DFT results

BeCu2PbSe4 [Ama2]
functional: DFT (r2SCAN)
atomic volume: 22.5 A^3/atom

In5AlN4Sb2 [P3m1]
functional: DFT (r2SCAN)
atomic volume: 19.2 A^3/atom

ZrCo4Al5 [P4/mmm]
functional: DFT (r2SCAN)
atomic volume: 12.7 A^3/atom

C14H20CuF12N2O2 [P2/c], at 1.5 gigapascals
functional: rVV10
atomic volume: 8.6 A^3/atom
expt.: C14H20CuF12N2O2 (P2/c) at ambient pressure: volume = 10.31 Å³/atom (295 K, diffraction)

TaTi [P4/nmm], ε_biax = +1.5% in the (100) plane
functional: SevenNet-l3i5 (machine-learned potential)
atomic volume: 17.8 A^3/atom

double perovskite Ba2ScTaO6
functional: DFT (r2SCAN)
atomic volume: 14.0 A^3/atom

Hg2Pb3S4Se [I-4m2]
functional: DFT (r2SCAN)
atomic volume: 32.3 A^3/atom

NdCuGa3 [I4mm]
functional: MACE-MPA-0 (machine-learned potential)
atomic volume: 18.9 A^3/atom
expt.: volume = 18.29 Å³/atom (200 K, diffraction)